DFT results

We ran PET-OMat-S (machine-learned potential) on Mn2AlAs (P21) and found that its V/N is 13 Å^3/atom.
When Pt (Fm-3m) (at 3 GPa) is calculated with revTPSS, the V/N is 15 Å^3/atom. Measurements on Pt (Fm-3m) at ambient pressure find a volume of 15.08 Å³/atom (diffraction).
When In4HfGeSi2O14 (Cm, No. 8) is calculated with HSE06, the calculated VBM–CBM gap is 4.2 eV.
We ran BLYP on Ti3VSi8 (Amm2) and found that its V/N is 15 Å^3/atom.
When InBeP (P4/nmm, No. 129) is calculated with PET-OMat-S (machine-learned potential) (remark: without LO-TO splitting), the top zone-centre optical mode is 520 cm^-1.
When CuSnO2 (P4mm, No. 99) is calculated with PBE+D3(BJ), the length of lattice vector a is 3.859 Å, the calculated density is 5.885 g cm⁻³, the average nearest-neighbor distance ⟨dNN⟩ is 2.035 Å, the smallest first-neighbour distance of copper is 1.962 Å and the longest Cu bond length in the first coordination shell is 1.962 Å.
When NbSiC2 (P6_3mc, No. 186) (at a pressure of 6 GPa) is calculated with PBE, the electronic DOS g(EF) is 0.448 states/eV per atom.
We ran vdW-DF-C09 on Ge2Si3C3Sn2 (P3m1, No. 156) and found that its heat of formation is 0.3 eV/atom.
When NbW3CN3 (Cm, No. 8) (biaxially strained by -3% in the (001) plane) is calculated with PBE, the length of lattice vector a is 5.553 Å, the b lattice parameter is 5.648 Å, the unit cell dimension c is 5.839 Å, the calculated density is 14.38 g cm⁻³, the average nearest-neighbor distance ⟨dNN⟩ is 2.154 Å and the smallest first-neighbour distance of niobium is 2.159 Å.
We ran WC on TaMoN2 (P-3m1, No. 164) and found that its calculated VBM–CBM gap is 0.0 eV.
We ran HSE06@PBE on Ge3Si3N8 (C2, No. 5) (uniaxially strained by -2.4% along [001]) and found that its calculated VBM–CBM gap is 4.7 eV.
We ran r2SCAN on InS (indium monosulfide) (P6_3mc, No. 186) and found that its average electron speed at the Fermi level is 4.068 10⁵ m/s and its energy difference ΔE with respect to the Pnnm phase is 306.2 meV per atom.
We ran PBE on In3Ga2As2Sb3 (R3m, No. 160) and found that its V/N is 31 Å^3/atom.
We ran r2SCAN on KLiTa2O6 (R3, No. 146) (biaxially strained by +0.75% in the (0001) plane) and found that its calculated VBM–CBM gap is 3.3 eV.
When TlIn2P3 (I-4m2) is calculated with PBE, the frequency of the lowest Γ-point optical mode (negative values denote imaginary frequencies) is 46.85 cm^-1.
When In2Ga6Se5S3 (P3m1, No. 156) (biaxially strained by -1.5% in the (0001) plane) is calculated with GLLB-SC, the calculated VBM–CBM gap is 1.8 eV.